[r2SCAN+D3(BJ)-ATM] tetragonal Li2InGaS4 (I-4): computed widest DOS gap near the Fermi level E_F = 3.147 eV, computed occupied-unoccupied gap = 3.147 eV
[HISS] trigonal K2PtC6N6 (P-31m), As_C, 1-in-18 replacement: computed widest DOS gap near the Fermi level E_F = 3.049 eV, computed occupied-unoccupied gap = 3.049 eV, total spin magnetic moment of the cell = 1 μB, maximum atom-resolved spin moment = 0.651 μB
[DD-RSH-CAM] BaSr4O5 (C2/m), Se substituting for O (next to 2 Ba and 4 Sr), 10% Se: computed widest DOS gap near the Fermi level E_F = 5.305 eV, computed occupied-unoccupied gap = 5.305 eV
[DD-r2SCANH] tetragonal Cs2NiBrCl5 (I4mm), Te_Br, 1-in-4 replacement (remark: doubtful): computed widest DOS gap near the Fermi level E_F = 0.784 eV, computed occupied-unoccupied gap = 0.784 eV
[HSE06] cubic Sc2CrH6 (Fm-3m), V_H⁰, supercell of 36 atoms: computed widest DOS gap near the Fermi level E_F = 1.312 eV, computed occupied-unoccupied gap = 1.312 eV, total spin magnetic moment of the cell = 1 μB
[HSE12s+SOC] rhombohedral HgGa4Sb4Se (R3m), Al_Ga (site 4 of 4), 1-in-16 replacement: computed widest DOS gap near the Fermi level E_F = 0.423 eV, computed occupied-unoccupied gap = 0.423 eV
[LDA] trigonal K3NaP2O6F2 (P-3m1), F_i⁰, supercell of 42 atoms: computed widest DOS gap near the Fermi level E_F = 4.847 eV, computed occupied-unoccupied gap = 0.000 eV
[BLYP] tetragonal Rb5RhSeO2 (P4/mmm), V_Rb⁰ (13-fold site), supercell of 36 atoms: computed widest DOS gap near the Fermi level E_F = 0.753 eV, computed occupied-unoccupied gap = 0.000 eV
[r2SCAN] Zn2NBr (Pna21): computed widest DOS gap near the Fermi level E_F = 2.538 eV, computed occupied-unoccupied gap = 2.538 eV [experiment: band gap 3.28 eV]
[M06-SX] NiAs-type MgTe (P63/mmc): computed widest DOS gap near the Fermi level E_F = 1.678 eV, computed occupied-unoccupied gap = 1.678 eV [experiment: MgTe (F-43m): band gap 3.6 eV]
[HSE06] trigonal ScGa2Al3N6 (P3m1), Ga_Al⁰ (site 1 of 3), supercell of 36 atoms: computed widest DOS gap near the Fermi level E_F = 4.018 eV, computed occupied-unoccupied gap = 4.018 eV
[HSE06] triclinic InAl3P2As2 (P1), Sb_P (next to 3 Al and 1 In), 1-in-12 replacement: computed widest DOS gap near the Fermi level E_F = 1.734 eV, computed occupied-unoccupied gap = 1.734 eV
[HSE06] tetragonal BeOsSi (I4mm), N_Si, 1-in-9 replacement: computed widest DOS gap near the Fermi level E_F = 0.679 eV, computed occupied-unoccupied gap = 0.000 eV
[r2SCAN] Cd4HgZnSe6 (P3m1), Cu substituting for Cd (site 3 of 4), 1 in 16 (remark: doubtful: the moment doesn't fit the electron count, so bands are partly filled on this k-mesh): computed widest DOS gap near the Fermi level E_F = 0.446 eV, computed occupied-unoccupied gap = 0.000 eV
[r2SCAN+D3(BJ)] monoclinic La2WO6 (P21/c), H_i⁰, supercell of 36 atoms: computed widest DOS gap near the Fermi level E_F = 3.220 eV, computed occupied-unoccupied gap = 0.514 eV
[GW (G0W0 from r2SCAN)] trigonal In7GaSe5S3 (P3m1), Al_In (site 1 of 7), x_Al = 14.3%: computed widest DOS gap near the Fermi level E_F = 1.637 eV, computed occupied-unoccupied gap = 1.637 eV
[HSE06] monoclinic SrZrGe2O7 (C2): computed widest DOS gap near the Fermi level E_F = 5.852 eV, computed occupied-unoccupied gap = 5.852 eV
[DD-r2SCANH] trigonal Sr3HfGe2O9 (P-3m1), Bi_Ge, 1-in-6 replacement: computed widest DOS gap near the Fermi level E_F = 2.440 eV, computed occupied-unoccupied gap = 1.614 eV, total spin magnetic moment of the cell = 1 μB, maximum atom-resolved spin moment = 0.189 μB
[HISS] CuBiIn4Se8 (R3m), neutral Se vacancy (next to 1 Cu and 3 In), 28-atom cell: computed widest DOS gap near the Fermi level E_F = 1.116 eV, computed occupied-unoccupied gap = 1.116 eV
[DD-PBE0] K2NiF4-type Ca2SiO4, Sn_Ca, 1-in-10 replacement: computed widest DOS gap near the Fermi level E_F = 5.690 eV, computed occupied-unoccupied gap = 5.690 eV
[HSEsol] MgGeAs2 (I-42d), Co substituting for Mg, 1 in 8: computed widest DOS gap near the Fermi level E_F = 1.341 eV, computed occupied-unoccupied gap = 1.341 eV, total spin magnetic moment of the cell = 3 μB, maximum atom-resolved spin moment = 2.528 μB
[HSE06] Ag2Al2S3Te (C2), Se substituting for S (site 2 of 2), 8.33% Se: computed widest DOS gap near the Fermi level E_F = 2.544 eV, computed occupied-unoccupied gap = 2.544 eV
[HSE06] monoclinic Sn3Ge2Si7 (Pm), As_Ge (next to 3 Si and 1 Sn), 1-in-8 replacement: computed widest DOS gap near the Fermi level E_F = 0.689 eV, computed occupied-unoccupied gap = 0.000 eV
[LDA] RbK3Cu2As2 (Pm): computed widest DOS gap near the Fermi level E_F = 0.899 eV, computed occupied-unoccupied gap = 0.899 eV
[HSE06] rhombohedral LaScB2O6 (R-3): computed widest DOS gap near the Fermi level E_F = 6.660 eV, computed occupied-unoccupied gap = 6.660 eV
[BLYP] monoclinic Na2AcSbTe4 (P2/m), Te_i⁰, supercell of 32 atoms: computed widest DOS gap near the Fermi level E_F = 0.593 eV, computed occupied-unoccupied gap = 0.593 eV
[r2SCAN+rVV10] tetragonal InGa4BAs6 (P-4m2), Al_In, 1-in-4 replacement: computed widest DOS gap near the Fermi level E_F = 0.637 eV, computed occupied-unoccupied gap = 0.637 eV
[HSE06] Ca6Sn2O (Fm-3m): computed widest DOS gap near the Fermi level E_F = 0.666 eV, computed occupied-unoccupied gap = 0.666 eV
[HSE06] orthorhombic Cs4Ag2PBi (Amm2), Cs_i⁰, supercell of 32 atoms: computed widest DOS gap near the Fermi level E_F = 1.483 eV, computed occupied-unoccupied gap = 0.000 eV
[HSE06] tetragonal CdZnSi2As4 (I-4), Tl_Cd, 1-in-5 replacement: computed widest DOS gap near the Fermi level E_F = 1.449 eV, computed occupied-unoccupied gap = 0.000 eV
[HSE06] Ga5Al3AsSb7 (Pmm2): computed widest DOS gap near the Fermi level E_F = 0.892 eV, computed occupied-unoccupied gap = 0.892 eV
[WC] tetragonal Y2WO6 (P42/mnm): computed widest DOS gap near the Fermi level E_F = 2.581 eV, computed occupied-unoccupied gap = 2.581 eV